DFT results

B2 AlCo [Pm-3m, no. 221], +3% equibiaxial strain in (111) / MACE-MPA-0 (machine-learned potential) (remark: without LO-TO splitting) / ω_max(Γ) 296 cm⁻¹
D03 Fe3Ga [Fm-3m] / r2SCAN (remark: without LO-TO splitting) / ω_max(Γ) 290 cm⁻¹
chalcopyrite ZnSiAs2, P = 2 GPa / PBEsol (remark: without LO-TO splitting) / ω_max(Γ) 401 cm⁻¹
ZrNiAgAl [P-3m1] / PET-OMat-S (machine-learned potential) (remark: without LO-TO splitting) / ω_max(Γ) 307 cm⁻¹
TiSrF6 [R-3m, no. 166] / SOGGA (remark: without LO-TO splitting) / ω_max(Γ) 620 cm⁻¹
CsRbTe2 [Pmc21], -2% biaxial strain in the (001) plane / r2SCAN (remark: without LO-TO splitting) / ω_max(Γ) 171 cm⁻¹
ZnCsAs [P-6m2, no. 187] / LDA (remark: without LO-TO splitting) / ω_max(Γ) 247 cm⁻¹
AlGa3Sb4 [Amm2, no. 38], [001] axis strained uniaxially by +1.2% / PBEsol (remark: without LO-TO splitting) / ω_max(Γ) 319 cm⁻¹
Pb6STe5 [P-3m1, no. 164] / LDA (remark: without LO-TO splitting) / ω_max(Γ) 186 cm⁻¹
In4NAs3 [Amm2, no. 38] / SevenNet-0 (machine-learned potential) (remark: without LO-TO splitting) / ω_max(Γ) 390 cm⁻¹
Ti2AgCu [P4mm] / PBEsol (remark: without LO-TO splitting) / ω_max(Γ) 304 cm⁻¹
CuSc3O6 [P-1, no. 2] / SevenNet-l3i5+D3(BJ) (machine-learned potential) (remark: without LO-TO splitting) / ω_max(Γ) 640 cm⁻¹
Ni2FeTe4 [C2/m, no. 12], +3% equibiaxial strain in (001) / r2SCAN (remark: without LO-TO splitting) / ω_max(Γ) 200 cm⁻¹
ZrZn2O4 [Imma, no. 74] / rigid-ion Morse (force field) (remark: without LO-TO splitting) / ω_max(Γ) 829 cm⁻¹
WMgO4 [P21/c, no. 14] / HSE06 (remark: without LO-TO splitting) / ω_max(Γ) 1065 cm⁻¹ [experimental value: WMgO4 (wolframite, P2/c): highest zone-centre phonon 916.8 cm⁻¹ (single crystal, Raman scattering)]
SnHf2 [I4/mmm, no. 139] / PET-OMat-S (machine-learned potential) (remark: without LO-TO splitting) / ω_max(Γ) 147 cm⁻¹
PbK2Sb2 [Ibam, no. 72] / r2SCAN (remark: without LO-TO splitting) / ω_max(Γ) 152 cm⁻¹
Cu4Ni [I4/m, no. 87], -2.4% equibiaxial strain in (001) / PET-OMAD-S (machine-learned potential) (remark: without LO-TO splitting) / ω_max(Γ) 261 cm⁻¹
InAl7 [Fm-3m, no. 225] / PBEsol (remark: without LO-TO splitting) / ω_max(Γ) 288 cm⁻¹
RbC2O2 [C2/m, no. 12] / r2SCAN (remark: doubtful: it relaxed to a cell whose proportions differ from the given one's by over 8%; without LO-TO splitting) / ω_max(Γ) 1796 cm⁻¹
AlZnMn4 [Cmmm, no. 65] / PBEsol (remark: without LO-TO splitting) / ω_max(Γ) 379 cm⁻¹
VN2S6 [R3, no. 146], +2.25% biaxial strain in (0001), no Poisson relaxation / r2SCAN+D3(BJ) (remark: without LO-TO splitting) / ω_max(Γ) 741 cm⁻¹
Ga3Ru2Y [P6/mmm, no. 191] / PET-MAD-S 1.6 (machine-learned potential) (remark: without LO-TO splitting) / ω_max(Γ) 283 cm⁻¹
Na2BrI [R-3m] / PET-OMAD-S (machine-learned potential) (remark: without LO-TO splitting) / ω_max(Γ) 185 cm⁻¹
ZrZn5 [Cmmm] / r2SCAN (remark: without LO-TO splitting) / ω_max(Γ) 231 cm⁻¹
InAlSe2 [C2/c] / PBEsol (remark: without LO-TO splitting) / ω_max(Γ) 405 cm⁻¹
Zn3NiMg2 [R-3m, no. 166] / r2SCAN (remark: without LO-TO splitting) / ω_max(Γ) 300 cm⁻¹
Hg3GeSe4 [C2, no. 5] / SevenNet-l3i5+D3(BJ) (machine-learned potential) (remark: without LO-TO splitting) / ω_max(Γ) 271 cm⁻¹
gupeiite (Fe3Si), -3.6% [110] uniaxial strain, lateral dimensions fixed / PBEsol (remark: without LO-TO splitting) / ω_max(Γ) 399 cm⁻¹
CuTiSiP [P4/nmm, no. 129] / PBEsol (remark: without LO-TO splitting) / ω_max(Γ) 403 cm⁻¹
SnCuNiMg [F-43m, no. 216] / PBEsol (remark: without LO-TO splitting) / ω_max(Γ) 267 cm⁻¹
InLa2MgN [P4/mmm, no. 123] / HSE06 (remark: without LO-TO splitting) / ω_max(Γ) 333 cm⁻¹